C1 Zn2 in Fm-3m / LDA / longitudinal speed of sound in a polycrystal: 6.297 km/s / transverse speed of sound in a polycrystal: 3.562 km/s / elastic Debye temperature: 533.6 K
Ta4MoWFe2 in P4/mmm, 1 + 1 superlattice / PBEsol / longitudinal speed of sound in a polycrystal: 4.827 km/s / transverse speed of sound in a polycrystal: 2.340 km/s / elastic Debye temperature: 316.0 K
zinc-blende CdSe / PET-MAD-S 1.6 (machine-learned potential) / longitudinal speed of sound in a polycrystal: 3.521 km/s / transverse speed of sound in a polycrystal: 1.660 km/s / elastic Debye temperature: 181.4 K [expt.: CdSe (P63mc): longitudinal speed of sound = 3.63 km/s, transverse speed of sound = 1.54 km/s (single crystal, 300 K, piezoelectrically active shear mode), Debye temperature = 180 K]
Cr4 Hf1 Nb1 in F-43m / MACE-MPA-0 (machine-learned potential) / longitudinal speed of sound in a polycrystal: 5.677 km/s / transverse speed of sound in a polycrystal: 2.754 km/s / elastic Debye temperature: 377.3 K
Fe1 Ga1 Ir1 Ti1 in F-43m / PET-OMat-S (machine-learned potential) / longitudinal speed of sound in a polycrystal: 5.456 km/s / transverse speed of sound in a polycrystal: 2.994 km/s / elastic Debye temperature: 417.1 K
tiemannite (HgSe) / Stillinger-Weber (force field) / longitudinal speed of sound in a polycrystal: 3.050 km/s / transverse speed of sound in a polycrystal: 1.510 km/s / elastic Debye temperature: 165.9 K [expt.: Debye temperature = 151 K (from elastic constants, 10 MHz pulse-echo elastic constants)]
Al2 Np1 in P6/mmm / PBEsol / longitudinal speed of sound in a polycrystal: 4.309 km/s / transverse speed of sound in a polycrystal: 2.568 km/s / elastic Debye temperature: 322.1 K
Sr2RuNbO6 in Fm-3m / SevenNet-l3i5 (machine-learned potential) / longitudinal speed of sound in a polycrystal: 6.615 km/s / transverse speed of sound in a polycrystal: 3.310 km/s / elastic Debye temperature: 468.4 K
Fe4InGa in P-3m1, 1 + 1 superlattice / r2SCAN / longitudinal speed of sound in a polycrystal: 5.137 km/s / transverse speed of sound in a polycrystal: 2.628 km/s / elastic Debye temperature: 367.6 K
Co1 Nb1 Si1 in F-43m / PET-OMat-S (machine-learned potential) / longitudinal speed of sound in a polycrystal: 7.070 km/s / transverse speed of sound in a polycrystal: 3.799 km/s / elastic Debye temperature: 512.1 K
galena (PbS) in Fm-3m / LDA / longitudinal speed of sound in a polycrystal: 3.750 km/s / transverse speed of sound in a polycrystal: 2.103 km/s / elastic Debye temperature: 238.8 K [expt.: longitudinal speed of sound = 3460 m/s (NaCl type), transverse speed of sound = 1840 m/s (cubic, 298 K), Debye temperature = 227 K (cubic, single crystal)]
Ag2 Al4 Co1 Ni1 in Pmmm / PBEsol / longitudinal speed of sound in a polycrystal: 5.602 km/s / transverse speed of sound in a polycrystal: 2.876 km/s / elastic Debye temperature: 400.8 K
B2 PdAl in Pm-3m / PET-OMat-S (machine-learned potential) / longitudinal speed of sound in a polycrystal: 5.328 km/s / transverse speed of sound in a polycrystal: 2.579 km/s / elastic Debye temperature: 353.5 K
Li2MnBr2Cl2 in Cmmm, 1 + 1 superlattice / r2SCAN / longitudinal speed of sound in a polycrystal: 3.673 km/s / transverse speed of sound in a polycrystal: 2.136 km/s / elastic Debye temperature: 252.1 K
ceria (CeO2) in Fm-3m / HSE06 / longitudinal speed of sound in a polycrystal: 6.621 km/s / transverse speed of sound in a polycrystal: 3.376 km/s / elastic Debye temperature: 477.9 K [expt.: longitudinal speed of sound = 6.357 km/s (cubic fluorite, ceramic, ultrasonic time of flight in Paris-Edinburgh press), transverse speed of sound = 3.39 km/s (cubic fluorite, ceramic, ultrasonic time of flight in Paris-Edinburgh press), Debye temperature = 455 K (polycrystal, calorimetric, T^3 term of the heat capacity below 10 K)]
Mg1 O1 in Fm-3m / PBEsol0 / longitudinal speed of sound in a polycrystal: 9.980 km/s / transverse speed of sound in a polycrystal: 6.181 km/s / elastic Debye temperature: 972.6 K [expt.: longitudinal speed of sound = 9.771 km/s (polycrystal, 99.95% dense, 295 K, ultrasonic interferometry), transverse speed of sound = 5.76 km/s (293 K), Debye temperature = 950 K (from elastic constants, approximate value)]
Au1 Hf1 In1 in F-43m / PET-MAD-S 1.6 (machine-learned potential) / longitudinal speed of sound in a polycrystal: 3.741 km/s / transverse speed of sound in a polycrystal: 1.819 km/s / elastic Debye temperature: 216.9 K
Co4 Cu1 Nb1 in F-43m / MACE-MPA-0 (machine-learned potential) / longitudinal speed of sound in a polycrystal: 5.951 km/s / transverse speed of sound in a polycrystal: 3.030 km/s / elastic Debye temperature: 439.8 K
ZrTiMn2Co2 in P-4m2, 2 + 2 superlattice / r2SCAN (remark: doubtful) / longitudinal speed of sound in a polycrystal: 5.391 km/s / transverse speed of sound in a polycrystal: 3.130 km/s / elastic Debye temperature: 425.7 K
YbPtSb in F-43m / SevenNet-l3i5 (machine-learned potential) / longitudinal speed of sound in a polycrystal: 3.252 km/s / transverse speed of sound in a polycrystal: 1.546 km/s / elastic Debye temperature: 178.9 K
Br1 Cl1 Cr1 F1 In1 in Pmmm, 1/1 superlattice / PBEsol / longitudinal speed of sound in a polycrystal: 4.092 km/s / transverse speed of sound in a polycrystal: 2.143 km/s / elastic Debye temperature: 257.9 K
antifluorite Mg2C / r2SCAN / longitudinal speed of sound in a polycrystal: 9.263 km/s / transverse speed of sound in a polycrystal: 5.922 km/s / elastic Debye temperature: 817.4 K
zinc-blende ScN / r2SCAN / longitudinal speed of sound in a polycrystal: 7.934 km/s / transverse speed of sound in a polycrystal: 3.755 km/s / elastic Debye temperature: 515.0 K [expt.: ScN (Fm-3m): Debye temperature = 721 K]
TaFe4Zn in F-43m / MACE-MPA-0 (machine-learned potential) / longitudinal speed of sound in a polycrystal: 5.398 km/s / transverse speed of sound in a polycrystal: 2.849 km/s / elastic Debye temperature: 404.5 K